Calculated properties

## Sn₃Ge₂Si [P3m1], -1.5% biaxial strain parallel to (0001)
r2SCAN results
cell parameter a: 4.233 Å
c-axis length: 21.46 Å
mass density: 5.280 g/cm³
mean nearest-neighbour distance: 2.580 Å
shortest Ge–neighbor distance in the first coordination shell: 2.399 Å
distance from Ge to its farthest first-shell neighbor: 2.665 Å

## V4GaGe [P4/mmm]
r2SCAN results
cell parameter a: 3.156 Å
c-axis length: 8.196 Å
mass density: 7.040 g/cm³
mean nearest-neighbour distance: 2.585 Å

## SrSbVO5 [P-1], -3% biaxial strain in the (100) plane
HSE06 results
cell parameter a: 5.918 Å
lattice parameter b: 6.877 Å
c-axis length: 7.097 Å
mass density: 4.556 g/cm³
mean nearest-neighbour distance: 1.872 Å
shortest V–neighbor distance in the first coordination shell: 1.656 Å

## TaSi3C4 [Amm2]
r2SCAN results
cell parameter a: 3.147 Å
lattice parameter b: 6.412 Å
c-axis length: 9.025 Å
mass density: 5.713 g/cm³
mean nearest-neighbour distance: 1.920 Å
shortest Si–neighbor distance in the first coordination shell: 1.891 Å

## NaSr2Fe2N3 [C2/c], -4.5% uniaxial strain along [100]
r2SCAN results
cell parameter a: 6.210 Å
lattice parameter b: 11.50 Å
c-axis length: 7.213 Å
mass density: 4.539 g/cm³
mean nearest-neighbour distance: 2.116 Å
shortest Fe–neighbor distance in the first coordination shell: 1.861 Å

## A15 Ta₃Sn, under 4 GPa pressure
r2SCAN results
cell parameter a: 5.263 Å
mass density: 15.07 g/cm³
mean nearest-neighbour distance: 2.709 Å
shortest Ta–neighbor distance in the first coordination shell: 2.632 Å
distance from Ta to its farthest first-shell neighbor: 3.223 Å
change in cell volume: -1.988 %
observed: Ta3Sn (A15, Pm-3n) at ambient pressure: a = 5.277 Å (low state of order)

## TaWS5 [C2/c], at 3 GPa
r2SCAN results
cell parameter a: 9.996 Å
lattice parameter b: 7.326 Å
c-axis length: 8.616 Å
mass density: 5.986 g/cm³
mean nearest-neighbour distance: 2.320 Å
shortest S–neighbor distance in the first coordination shell: 2.297 Å

## hexaiodobenzene (C₆I₆), -0.75% biaxial strain parallel to (001)
HSE06+D3 results
cell parameter a: 8.857 Å
lattice parameter b: 4.464 Å
c-axis length: 18.04 Å
mass density: 4.316 g/cm³
mean nearest-neighbour distance: 1.746 Å
shortest I–neighbor distance in the first coordination shell: 2.087 Å
observed: C6I6 (P21/c): a = 8.87, b = 4.29 Å (on the paper's own axes)

## TiMoS₂Se₂ [P3m1]
r²SCAN+D3(BJ) results
cell parameter a: 3.313 Å
c-axis length: 12.50 Å
mass density: 5.115 g/cm³
mean nearest-neighbour distance: 2.456 Å
shortest S–neighbor distance in the first coordination shell: 2.400 Å
distance from S to its farthest first-shell neighbor: 2.425 Å

## Sc₂O [P3̄m1]
r2SCAN results
cell parameter a: 3.231 Å
c-axis length: 5.201 Å
mass density: 3.739 g/cm³
mean nearest-neighbour distance: 2.246 Å

## GaSeS [P1]
PBEsol results
cell parameter a: 3.750 Å
lattice parameter b: 5.753 Å
c-axis length: 6.844 Å
mass density: 4.386 g/cm³
mean nearest-neighbour distance: 2.305 Å

## PbTiO₃ [Amm2]
r2SCAN results
cell parameter a: 3.908 Å
lattice parameter b: 5.621 Å
c-axis length: 5.725 Å
mass density: 8.005 g/cm³
mean nearest-neighbour distance: 1.989 Å
observed: PbTiO3 (tetragonal, P4mm): density 7.999 g/cm³ (single crystal)